ordered PtSi0.25Ge0.75 (Pm, no. 6); PBE; DOS within ~0.4 eV of E_F: 0.280 states/eV per atom; mixing energy relative to PtSi and PtGe in the Pnma structure: 3.347 meV per atom
N2TaW (P3m1, no. 156), neutral W_Ta center, under -1.2% of biaxial strain in the (0001) plane, 36-atom cell; PBEsol; DOS within ~0.4 eV of E_F: 0.397 states/eV per atom
ZrTiC2 (R-3m), neutral Ti-on-Zr antisite, 28-atom cell; PBE; DOS within ~0.4 eV of E_F: 0.171 states/eV per atom
Sc2PCl3 (P4/mmm), S substituting for Cl (4-fold site), 16.7% S; PBE (remark: doubtful); DOS within ~0.4 eV of E_F: 0.320 states/eV per atom
Ni; PBEsol; DOS within ~0.4 eV of E_F: 1.498 states/eV per atom; spin polarization P close to the Fermi level: -67.91 %; maximum atom-resolved spin moment: 0.659 μB [experiment: ordered moment 0.62 μB (for Ni, neutron scattering)]
GeMo3Si5 (Fmm2, no. 42), neutral V_Si center (next to 3 Ge, 5 Mo and 2 Si), 27-atom cell; AM05; DOS within ~0.4 eV of E_F: 0.403 states/eV per atom
AuCuSn2 (P3m1, no. 156); PBE; DOS within ~0.4 eV of E_F: 0.351 states/eV per atom
Sr2FeO3Cl (P4/nmm), N substituting for O (next to 2 Fe), 16.7% N; PBEsol; DOS within ~0.4 eV of E_F: 0.330 states/eV per atom; spin polarization P close to the Fermi level: -19.59 %; net spin magnetic moment per cell: 8.341 μB; maximum atom-resolved spin moment: 3.488 μB
ordered Hf0.6Zr0.4N (Immm, no. 71); r2SCAN; DOS within ~0.4 eV of E_F: 0.296 states/eV per atom
Nb2O6PbSr (Fm-3m, no. 225), Tl_Pb center, 1 in 4; AM05; DOS within ~0.4 eV of E_F: 0.287 states/eV per atom
Nb; LDA (remark: doubtful); DOS within ~0.4 eV of E_F: 1.306 states/eV per atom
NbTe4W (P-6m2, no. 187); PBE; DOS within ~0.4 eV of E_F: 0.471 states/eV per atom